DFT results

At the AM05 level, ordered GeSe0.5Te0.5 (P4/mmm) (external pressure of 1 GPa) (remark: without LO-TO splitting) shows a maximum zone-center phonon frequency (no LO-TO splitting) of 105 cm^-1.
At the GGA-PBE level, niobium(II) oxide (Pm-3m) (remark: without LO-TO splitting) shows a maximum zone-center phonon frequency (no LO-TO splitting) of 482 cm^-1.
At the EAM (force field) level, dhcp copper (remark: without LO-TO splitting) shows a maximum zone-center phonon frequency (no LO-TO splitting) of 269 cm^-1.
According to SevenNet-l3i5 (machine-learned potential), ordered ZnSe0.5Te0.5 (R3m) (remark: without LO-TO splitting) has a maximum zone-center phonon frequency (no LO-TO splitting) of 193 cm^-1.
At the SevenNet-0 (machine-learned potential) level, the Ti-Cr-Fe-Co compound Ti4CrFe2Co (R3m) (remark: without LO-TO splitting) shows a maximum zone-center phonon frequency (no LO-TO splitting) of 258 cm^-1.
At the SevenNet-0 (machine-learned potential) level, the Ag-Co-Sn-Bi compound Ag2Co7Sn2Bi (P3m1) (remark: without LO-TO splitting) shows a maximum zone-center phonon frequency (no LO-TO splitting) of 205 cm^-1.
At the SevenNet-0 (machine-learned potential) level, BaPbHf2O6 (Pmm2) (remark: without LO-TO splitting) shows a maximum zone-center phonon frequency (no LO-TO splitting) of 700 cm^-1.
According to GGA-PBEsol, anatase titanium(IV) oxide (remark: without LO-TO splitting) has a maximum zone-center phonon frequency (no LO-TO splitting) of 628 cm^-1. Measurements on it find a highest zone-centre phonon of 639 cm⁻¹ (anatase, powder, Raman).
At the MACE-MPA-0 (machine-learned potential) level, YSiGeNbS8 (I-4m2) (remark: without LO-TO splitting) shows a maximum zone-center phonon frequency (no LO-TO splitting) of 515 cm^-1.
According to SevenNet-l3i5 (machine-learned potential), In4P3As (P3m1) (remark: without LO-TO splitting) has a maximum zone-center phonon frequency (no LO-TO splitting) of 329 cm^-1.
At the SevenNet-0 (machine-learned potential) level, a free-standing 2D crystal of ordered InSe0.5S0.5 (-2% equibiaxial in-plane strain) (remark: without LO-TO splitting) shows a maximum zone-center phonon frequency (no LO-TO splitting) of 279 cm^-1.
At the PET-MAD-S 1.6+D3(BJ) (machine-learned potential) level, D019 Ti3Ga (uniaxial [11-20] strain of +1.5%) (remark: without LO-TO splitting) shows a maximum zone-center phonon frequency (no LO-TO splitting) of 293 cm^-1.
According to MACE-MPA-0 (machine-learned potential), the indium aluminum oxide InAlO3 (Cm) (remark: without LO-TO splitting) has a maximum zone-center phonon frequency (no LO-TO splitting) of 690 cm^-1.
According to GGA-PBEsol, CdHgSTe (P3m1) ((0001)-plane biaxial strain: +1%) (remark: without LO-TO splitting) has a maximum zone-center phonon frequency (no LO-TO splitting) of 255 cm^-1.
At the PET-MAD-S 1.6 (machine-learned potential) level, gallium(III) antimonide (I-4m2) (uniaxial [110] strain of -2.25%) (remark: without LO-TO splitting) shows a maximum zone-center phonon frequency (no LO-TO splitting) of 152 cm^-1. In the lab, unstrained GaSb (zinc blende, F-43m) shows a highest zone-centre phonon of 225.6 cm⁻¹ (Raman scattering).
According to SevenNet-l3i5 (machine-learned potential), the copper zinc oxide CuZnO2 (Pmc21) (remark: without LO-TO splitting) has a maximum zone-center phonon frequency (no LO-TO splitting) of 455 cm^-1.